Computed values

DFT-LDA gives CaIn2O4 (Fd-3m) a volume of 13.8 Å³ per atom. r2SCAN meta-GGA gives NbVO5 (P4/nmm) (-1% uniaxial strain along [001]) a volume of 13.3 Å³ per atom. GFN1-xTB (tight binding) gives Bi3SbSeTe5 (R3m) a volume of 29.5 Å³ per atom. PET-MAD-S 1.6+D3(BJ) (machine-learned potential) gives C4Si (R3m) (uniaxial [0001] strain of +1.2%) a volume of 7.5 Å³ per atom. rev-vdW-DF2 gives SnC6Si (Amm2) (+1% uniaxial strain along [010]) a volume of 15.8 Å³ per atom. r2SCAN+D3(BJ) predicts that VPt3Se6Te2 (P3m1) (uniaxial [11-20] strain of +2%) has a volume of 21.8 Å³ per atom. MEAM (force field) predicts that face-centered cubic Rh (-2% (110) biaxial strain) has a volume of 13.4 Å³ per atom. As measured, unstrained Rh (Fm-3m) has a volume of 13.75 Å³/atom (diffraction). HSE06 hybrid DFT gives LiZn2ScO4 (I-42m) a volume of 12.1 Å³ per atom. MACE-MPA-0 (machine-learned potential) predicts that PbMn2Cl6 (P-31m) has a volume of 26.7 Å³ per atom. vdW-DF2 gives PbMgSeTe (P2/m) a volume of 31.2 Å³ per atom. r2SCAN meta-GGA predicts that chalcopyrite ZnGeP2 (uniaxial [110] strain of +1%) has a volume of 20.0 Å³ per atom. As measured, unstrained ZnGeP2 (I-42d) has a volume of 20.05 Å³/atom (diffraction). HSE06 hybrid DFT predicts that CO2 (C2/m) has a volume of 10.1 Å³ per atom. Experiment gives CO2 (Pa-3) a volume of 14.82 Å³/atom (150 K, diffraction). DFT (PBEsol) predicts that CuInW2O8 (C2/c) has a volume of 11.5 Å³ per atom. Experimentally, it has a volume of 11.68 Å³/atom (diffraction). r2SCAN meta-GGA predicts that Ti3InO (Cmcm) (at 6 GPa) has a volume of 14.4 Å³ per atom. DFT-LDA gives Bi5GeS5 (C2/m) a volume of 25.8 Å³ per atom. r2SCAN+rVV10 predicts that YFeIrSi2 (I-4m2) has a volume of 15.5 Å³ per atom. MACE-MPA-0+D3(BJ) (machine-learned potential) gives LuInS3 (Cmc21) a volume of 24.6 Å³ per atom. PET-OMAD-S+D3(BJ) (machine-learned potential) gives Ga2TeSe4 (C2/m) a volume of 23.6 Å³ per atom. PET-OMat-S (machine-learned potential) predicts that Ru4O5 (Cmcm) has a volume of 10.7 Å³ per atom. r2SCAN+rVV10 gives Ca (I4/mmm) a volume of 43.0 Å³ per atom. In experiments on Ca (Fm-3m), the volume is 43.34 Å³/atom (diffraction). DFT (PBEsol) predicts that ordered SnSe0.6Te0.4 (R-3m) has a volume of 28.1 Å³ per atom. DFT (PBEsol) gives Be2BO3H (R-3c) (+3% biaxial strain in the (0001) plane) a volume of 9.9 Å³ per atom. DFT (PBEsol) gives ZrSi2 (Cmcm) (uniaxial [100] strain of +2.25%) a volume of 16.5 Å³ per atom. When unstrained ZrSi2 (Cmcm) is measured, the volume is 16.79 Å³/atom (diffraction). WC predicts that ordered HgSn0.5Ge0.5P2 (I-4) has a volume of 23.7 Å³ per atom.